compound	symmetry	case	method	V/N [Å3/atom]	lab value
Ta7Pt	I4/mmm	-	r2SCAN meta-GGA	17.5	-
cubic aluminum antimonide	-	+1% uniaxial strain along [110]	r2SCAN meta-GGA	29.7	unstrained AlSb (F-43m): volume = 28.86 Å³/atom (diffraction)